* FeP2S4 (space group No. 12): PBEsol ΔE_f -0.13 eV/atom
* Al3CuAs2S2 (space group No. 115): HSE06 ΔE_f -0.77 eV/atom
* SnIn5Sb2AsTe (space group No. 1): PBEsol ΔE_f -0.10 eV/atom
* Ga4NP2As (space group P3m1): r²SCAN ΔE_f -0.32 eV/atom
* Hg4PbS5 (space group No. 139): N12 ΔE_f 0.02 eV/atom
* LiAlC (space group P63/mmc): PET-OMAD-S (machine-learned potential) ΔE_f 0.08 eV/atom
* MgBa2P2 (space group No. 36): r²SCAN ΔE_f -1.20 eV/atom
* InAl2Cu3Se6 (space group No. 5): r2SCAN+D3(BJ)-ATM ΔE_f -0.56 eV/atom
* IrPrSi (space group No. 129): r²SCAN ΔE_f -1.13 eV/atom
* ZrHfSiO6 (space group No. 107): MACE-MPA-0 (machine-learned potential) ΔE_f -2.84 eV/atom
* Mo5MgSe8 (space group No. 216): PBEsol ΔE_f -0.29 eV/atom
* Ti2InC (space group R3m): RPA@r2SCAN ΔE_f -0.70 eV/atom
* Ag2BaSbSi (space group No. 107): r2SCAN-L ΔE_f -0.40 eV/atom
* SnAsS3 (space group R-3): r2SCAN+rVV10 ΔE_f -0.22 eV/atom
* Pb4Mg3S3Se4 (space group No. 160): mBEEF (remark: doubtful: it includes the strain energy of another functional's geometry) ΔE_f -0.86 eV/atom
* Rh3Co4Ni (space group Pmm2): r²SCAN ΔE_f 0.02 eV/atom
* Cd2Hg2SeTe3 (space group No. 156): LDA (remark: doubtful: it includes the strain energy of another functional's geometry) ΔE_f -0.24 eV/atom
* AuS (space group Fm-3m): vdW-DF3-opt2 ΔE_f 0.05 eV/atom
* KLi2ICl2 (space group No. 121): MS2 (remark: doubtful: it includes the strain energy of another functional's geometry) ΔE_f -1.79 eV/atom
* Be5STe4 (space group No. 44): r²SCAN ΔE_f -0.57 eV/atom
* Sr5Se2S2Te (space group No. 71): GAM ΔE_f -1.65 eV/atom
* VMo2Se2Te4 (space group No. 156): SCAN+rVV10 (remark: doubtful: it includes the strain energy of another functional's geometry) ΔE_f -0.42 eV/atom
* Al4Ga3InAs8 (space group No. 5): revTPSS (remark: doubtful: it includes the strain energy of another functional's geometry) ΔE_f -0.35 eV/atom
* Al8Ni2PtIrRu4 (space group No. 42): MACE-MPA-0 (machine-learned potential) ΔE_f -0.78 eV/atom
* InHf2N (space group No. 166): HSE06 (remark: doubtful: it includes the strain energy of another functional's geometry) ΔE_f -1.10 eV/atom
* ZnMnSrP (space group No. 129): r²SCAN ΔE_f -0.56 eV/atom
* ZnPd3Ca4 (space group No. 25): AM05 ΔE_f -0.53 eV/atom
* AlZnAgPd (space group No. 215): AM05 (remark: doubtful: it includes the strain energy of another functional's geometry) ΔE_f -0.42 eV/atom
* In2Ca (space group No. 166): r²SCAN ΔE_f -0.31 eV/atom
* AlPt (space group No. 166): RPA@r2SCAN ΔE_f -0.80 eV/atom; vs experimental value: AlPt (P213): formation enthalpy = -199.9 kJ/mol (quoted from the de Boer and Pretorius compilations)
* GeMg3O4 (space group R-3m): r²SCAN ΔE_f -2.36 eV/atom
* HgCdGe2P3As (space group No. 1): PBEsol ΔE_f -0.03 eV/atom